DFT results

r²SCAN gives Mo3TiC2Ge2 in P3m1 a formation energy from the elements of -0.33 eV atom⁻¹.

PBEsol gives TiCu2Ga in P4/mmm, #123 a formation energy from the elements of -0.18 eV atom⁻¹.

revTPSS predicts that GaAl2N2Sb in I-4m2, #119 (remark: doubtful: it includes the strain energy of another functional's geometry) has a formation energy from the elements of -0.30 eV atom⁻¹.

optB88-vdW gives Ni2CuAl5 in Pm, #6 (remark: doubtful: it includes the strain energy of another functional's geometry) a formation energy from the elements of -0.31 eV atom⁻¹.

PBEsol predicts that Sc2B2O4SeS in Cm, #8 has a formation energy from the elements of -2.39 eV atom⁻¹.

PBEsol gives AuCoO2 in R-3m, #166 a formation energy from the elements of -0.80 eV atom⁻¹.

r2SCAN+D3(BJ)-ATM gives InTaSe4 in P2/c a formation energy from the elements of -0.65 eV atom⁻¹.

PET-OMAD-S (machine-learned potential) predicts that Cu2AlBSe4 in I-4, #82 has a formation energy from the elements of -0.36 eV atom⁻¹.

MACE-MPA-0 (machine-learned potential) predicts that AuCd2GaO4 in I-42m, #121 has a formation energy from the elements of -1.10 eV atom⁻¹.

r²SCAN predicts that Ba2Nb2O7 in C2/m, #12 has a formation energy from the elements of -3.14 eV atom⁻¹.

LDA gives La2Zr2O7 (lanthanum zirconate) in C2/m, #12 (remark: doubtful: it includes the strain energy of another functional's geometry) a formation energy from the elements of -3.68 eV atom⁻¹. In experiments on La2Zr2O7 (Fd-3m), the formation enthalpy is -3.865 eV/atom (powder, 298 K, high-temperature oxide melt drop solution calorimetry).

PBEsol gives PbSnSSe in R-3m, #166 a formation energy from the elements of -0.50 eV atom⁻¹.